r²SCAN run on Pd4BiSb12 (P1) finished: heat of formation = -0.16 eV per atom
HSE06 run on FeScF6 (Fm-3m) finished: heat of formation = -3.44 eV per atom
r²SCAN run on ZrNi4Si3 (P4/mmm) finished: heat of formation = -0.66 eV per atom
r²SCAN run on EuGaSnH (P3m1) finished: heat of formation = -0.55 eV per atom
r2SCAN+D4 run on hexagonal Yb2O3 finished: heat of formation = -3.47 eV per atom [measured: Yb2O3 (Ia-3): formation enthalpy = -1814 kJ/mol (powder, 298 K, combustion calorimetry)]
r²SCAN run on Cs2CuScBr6 (Fm-3m) finished: heat of formation = -1.69 eV per atom
PBE run on Cr2SbO6 (P42/mnm) finished: heat of formation = -1.71 eV per atom
r²SCAN run on YRh2B2 (Fddd) finished: heat of formation = -0.76 eV per atom